Simulation summary

RbAlTe2 in I4/mcm by SG4 -> second-order elastic constant C13 7.81 GPa, second-order elastic constant C33 57.78 GPa, second-order elastic constant C44 12.20 GPa, Hill-averaged Poisson ratio 0.235, polycrystalline longitudinal sound velocity 2.753 km s⁻¹, polycrystalline transverse sound velocity 1.619 km s⁻¹
Cu2ZnGeTe4 in I-4, +1% biaxial strain in the (110) plane, other dimensions held by DFT (PBEsol) (remark: without LO-TO splitting) -> highest phonon wavenumber at q = 0 (without LO–TO splitting) 206 cm^-1
Mg2NiO3 in Immm, -1.5% uniaxial strain along [100] by DFT (PBEsol) -> net spin moment 0.0 μB/atom
Ga4Al2N4SbP in Cm by hybrid DFT (HSE06) -> volume 15 A^3/atom
Ta3Tl in P4/mmm, under 3 GPa by vdW-DF3-opt1 (remark: without LO-TO splitting) -> highest phonon wavenumber at q = 0 (without LO–TO splitting) 185 cm^-1
MnFe2Co3 in P4/mmm, -1.2% isotropic strain within the (110) plane by r²SCAN+rVV10 -> volume 11 A^3/atom
Ti2GeSi in Pmma by hybrid DFT (HSE06) -> formation enthalpy -0.5 eV atom⁻¹
ordered PbS0.5Se0.5 in P-4m2 by rSCAN -> volume 38 A^3/atom
Y2HfN3 in P-3m1 by DFT (PBEsol) (remark: without LO-TO splitting) -> highest phonon wavenumber at q = 0 (without LO–TO splitting) 523 cm^-1
Pb4Mg2S3Se3 in C2/m by hybrid DFT (HSE06) -> calculated energy band gap 1.1 eV
Ba2TeI2 in R-3m by PBE0+SOC -> calculated energy band gap 3.8 eV
monoclinic AlNbO4 in C2/m, -1.5% uniaxial strain along [010] by DFT (r2SCAN) -> a 12.21 angstrom, b 3.710 angstrom, lattice parameter c 6.503 angstrom, mass density 4.359 g cm⁻³, nearest-neighbor distance averaged over all atoms 1.855 angstrom, first-shell O bond distance (max.) 2.216 angstrom [observed: AlNbO4 (C2/m): a = 12.156, b = 3.735, c = 6.489 Å (X-ray powder diffraction, on the paper's own axes)]
ordered Cd0.2Zn0.8S0.2Te0.8 in Imm2 by hybrid DFT (HSE06) -> formation enthalpy -0.7 eV atom⁻¹
Ga2Se2Te in I41md, +1% uniaxial strain along [001] by DFT (PBEsol) -> calculated energy band gap 1.6 eV
Ca3Li2Al in P4/mmm by DFT (r2SCAN) -> volume 30 A^3/atom
silica (SiO2) in Pna21 by r²SCAN+rVV10 -> volume 14 A^3/atom [observed: SiO2 (P3221): volume = 12.55 Å³/atom (diffraction)]
SrIr2Si2 in I4/mmm by DFT (PBEsol) -> bulk modulus 126 GPa
ordered Cu2SiTe2.5S0.5 in Cm by hybrid DFT (HSE06) -> volume 25 A^3/atom
Ba2NaIn in Fm-3m by hybrid DFT (HSE06) -> formation enthalpy -0.3 eV atom⁻¹
tantalum pentoxide (Ta2O5) in Cmmm, strained +1.5% in shear between [001] and [100] by DFT (PBEsol) -> strain energy per atom 0.610 meV/atom, σ_shear 0.937 GPa
AgTlSnCl3F3 in P1 by DFT (r2SCAN) -> mean high-frequency relative permittivity 2.861, mean long-wavelength refractive index 1.691
ordered BaSe0.25Te0.75 in Pmmm, under 1.5 GPa by PET-MAD-S 1.6 (machine-learned potential) -> volume 40 A^3/atom
NbPt2Ag in P4/mmm by PET-OMat-S (machine-learned potential) -> volume 17 A^3/atom
BaPbI in R-3m by HSEsol -> calculated energy band gap 0.0 eV
VSb2 in I4/mcm, on the lattice of FeSb2 by HSEsol -> lowest Γ-point phonon frequency excluding acoustic modes (imaginary reported as negative) 107.1 cm^-1
tetragonal calcium tungstate, strained +2.25% in shear between [001] and [110] by hybrid DFT (HSE06) -> calculated direct band gap 5.707 eV
tetra-auricupride (AuCu), +1% axial strain in the [110] direction by DFT (r2SCAN) -> average transverse strain -0.417 %
VNi3 in Fmmm by DFT (LDA) -> volume 10 A^3/atom [observed: VNi3 (I4/mmm): volume = 11.31 Å³/atom (diffraction)]
w-BN in P63mc, -1.2% uniaxial strain along [1-100] by PBEsol on HSE06 bands with spin–orbit coupling -> direction-averaged μe at 300 K 2714 cm² V⁻¹ s⁻¹, μe along the stress axis at 300 K 2743 cm² V⁻¹ s⁻¹, mean electron mobility transverse to the applied stress at 300 K 2699 cm² V⁻¹ s⁻¹, μp at 300 K (isotropic average) 751.4 cm² V⁻¹ s⁻¹, hole mobility along the stress direction at 300 K 1297 cm² V⁻¹ s⁻¹, average hole mobility perpendicular to the stress at 300 K 478.7 cm² V⁻¹ s⁻¹ [observed: BN (cubic, F-43m): hole mobility = 500 cm²/(V s) (300 K, p-type, acceptor concentration 5e18 cm-3); BN (zincblende, F-43m): electron mobility = 200 cm²/(V s) (n-type, highest achieved, donor density 6e16 cm-3)]
Cu2ZnSiS2Se2 in C2 by hybrid DFT (HSE06) -> lowest Γ-point phonon frequency excluding acoustic modes (imaginary reported as negative) 72.33 cm^-1
InGa5Sb6 in R3 by PBEsol+D3 -> calculated energy band gap 0.0 eV
wolframite-type magnesium molybdate, under 4 GPa by DFT (r2SCAN) -> first-shell Mo bond distance (max.) 1.875 angstrom, volume change -2.614 %